Computed values

| Crystal | Symmetry | Theory | Result | observed |
|---|---|---|---|---|
| A-lanthanum(III) oxide | - | optB88-vdW | mean atomic volume 16.5 Å³ per atom | La2O3 (Ia-3): volume = 18.62 Å³/atom (diffraction) |
| Al3In2N3P2 | R3m | PET-OMAD-S (machine-learned potential) | ΔHf -0.41 eV per atom | - |
| IrCuK2H6 | P-3m1 | MACE-MPA-0 (machine-learned potential) | ΔHf -0.33 eV per atom | - |
| Ba3Sb2S4Te2 | R-3m | r2SCAN+rVV10 | mean atomic volume 31.4 Å³ per atom | - |